Calculated properties

According to MS2, M'-type YTaO4 has a unit-cell parameter a of 5.111 Å, a lattice parameter b of 5.457 Å, a c-axis length of 5.296 Å and a β angle of 96.69 deg. In experiments on it, a = 5.295, b = 5.46, c = 5.108 Å (M' monoclinic, 300 K, P2/a setting, powder XRD, on the paper's own axes).
At the PBE+D3 level, spinel LiTi2O4 (space group Fd-3m) shows a formation energy per atom of -2.90 eV atom⁻¹.
According to MS2, defect chalcopyrite HgIn2Te4 has a cell volume per atom of 35.2 Å^3/atom. Experiment gives HgIn2Te4 (I-4) a volume of 33.81 Å³/atom (diffraction).
At the vdW-DF3-opt2 level, pyrite-type NiS2 (space group Pa-3) shows a Ni spin magnetic moment m_s of 0.47 μB. As measured, NiS2 (Pa-3) has an ordered moment of 1.17 μB (for Ni, 4.2 K, neutron powder diffraction).
At the r2SCAN level, xenotime-type ScPO4 (remark: the highest polar mode's) shows a TO phonon wavenumber at the Brillouin zone centre of 1070 cm^-1.
According to LAK, B3 AlAs has a v_L of 6.16 km s⁻¹, a shear wave velocity of 3.65 km s⁻¹ and a Debye temperature of 417 K. Experiment gives it a longitudinal speed of sound of 5.7 km/s (approximate, derived from GaAs/AlAs superlattice line frequencies with elastic model, along growth axis, Raman folded acoustic phonons) and a Debye temperature of 416 K (single crystal).
At the G0W0@r2SCAN+U level, Ni1 P1 S3 (space group C2/m, #12) (on the r2SCAN+rVV10 structure) shows a theoretical E_g (direct) of 3.41 eV. Measurements on it find an optical gap of 1.8 eV (roughly, the onset of absorption above weak d–d peaks, between 10 and 400 K, by spectroscopic ellipsometry, on a single crystal).
According to r2SCAN, Ca2Ta2O7 (space group C2) has a formation energy per atom of -3.31 eV atom⁻¹.
At the revPBE+D3 level, TmPO4 (space group I41/amd) shows a unit-cell parameter a of 6.825 Å and a c-axis length of 5.988 Å. Experimentally, it has a = 6.822, c = 5.98 Å (zircon, powder XRD).
According to RPBE, Be4 H2 O9 Si2 (space group Cmc2_1, #36) has a unit-cell parameter a of 8.888 Å, a lattice parameter b of 15.697 Å and a c-axis length of 4.668 Å. Measurements on it find a = 8.713, b = 15.268, c = 4.568 Å (diffraction, on the paper's own axes).
At the BLYP level, O3 Sb2 (space group Fd-3m, #227) shows a formation energy per atom of -1.31 eV atom⁻¹. In experiments on O3 Sb2 (Fd-3m), the formation enthalpy is -344.3 kcal/mol for Sb4O6 (senarmontite, 298 K).
At the PBEsol level, I6 Pb5 S2 (space group C2/m, #12) shows a formation energy per atom of -0.57 eV atom⁻¹.
According to AM05, rhombohedral PrAlO3 has a c33 of 386 GPa, a c44 of 124 GPa and a c66 of 107 GPa.
According to AM05, rock-salt LaSb has a formation energy per atom of -1.24 eV atom⁻¹. In experiments on LaSb (Fm-3m), the formation enthalpy is -261.1 kJ/mol (300 K, direct-reaction isoperibol calorimetry).
According to r2SCAN+D4, Zn2SiO4 (space group R-3) has a formation energy per atom of -2.29 eV atom⁻¹. As measured, it has a formation enthalpy of -1636.7 kJ/mol, or -2.4233 eV/atom (298 K).
According to vdW-DF3-opt2, rock-salt MgS (space group Fm-3m, #225) has a cell volume per atom of 17.6 Å^3/atom. In the lab, it shows a volume of 17.61 Å³/atom (diffraction).
At the PBE0 level, Cs2 Ge3 Mg1 Se8 (space group P2_12_12_1, #19) shows a theoretical band-gap energy of 3.34 eV. Experiment gives it a band gap of 2.04 eV (orthorhombic).
According to vdW-DF3-opt2, rock-salt EuO has a cell volume per atom of 15.7 Å^3/atom. Experiment gives it a volume of 17.01 Å³/atom (diffraction).
At the HSE06+D3 level, Bi2 Cl3 Cs3 I6 (space group P-3m1, #164) shows a cell volume per atom of 40.5 Å^3/atom.
At the r2SCAN level, B3 BeTe shows an ε_∞ of 6.82. In the lab, it shows an electronic permittivity of 7 (zinc blende, 298 K, infrared reflection).
According to HSE06+D3, B2 CsI has a unit-cell parameter a of 4.485 Å. In experiments on it, a = 4.56 Å (CsCl type).
At the PBEsol-1/2 level, perovskite NdScO3 (on the r2SCAN structure) (remark: 4f levels left out) shows a theoretical E_g (direct) of 6.55 eV. Measurements on NdScO3 (Pnma) find a band gap of 5.52 eV (film, ellipsometry).
According to vdW-DF3-opt2, cubic perovskite RbCaF3 has a c33 of 118 GPa, a c44 of 20.8 GPa and a c66 of 20.8 GPa.
According to optB86b-vdW, fcc YH2 has a formation energy per atom of -0.78 eV atom⁻¹. In the lab, it shows a formation enthalpy of -226 kJ/mol, or -0.781 eV/atom (from hydrogen-saturated metal and H2 gas, van't Hoff plot).
At the RPA level, HoIr (space group Pm-3m) (on the r2SCAN structure) shows a formation energy per atom of -0.89 eV atom⁻¹. Experimentally, it has a formation enthalpy of -161 kJ/mol (298 K, high temperature calorimetry).
At the HSE06+D3 level, wittichenite (BiCu3S3) (remark: without LO-TO splitting) shows a highest Γ-point phonon frequency of 367 cm^-1. When BiCu3S3 (P212121) is measured, the highest zone-centre phonon is 331 cm⁻¹ (film, Raman).
At the PBEsol level, MoPt2-type VPt2 (space group Immm) shows a V spin magnetic moment m_s of 0.00 μB.
At the LDA level, rock-salt LiF shows a unit-cell parameter a of 3.909 Å. Experiment gives it a = 4.03 Å (298 K, x-ray diffraction).
At the HSE06+D3 level, P2Se5 (space group P21/c) shows a theoretical band-gap energy of 1.86 eV.
At the r2SCAN level, Heusler Ru2TiSn (space group Fm-3m, #225) shows a cell volume per atom of 15.3 Å^3/atom.
At the SCAN level, Ge3 Sc5 (space group P6_3/mcm, #193) shows a formation energy per atom of -0.91 eV atom⁻¹.
According to r2SCAN0, B6 Ca1 (space group Pm-3m, #221) has a formation energy per atom of -0.48 eV atom⁻¹. Measurements on it find a formation enthalpy of -28.6 kcal/mol (298 K).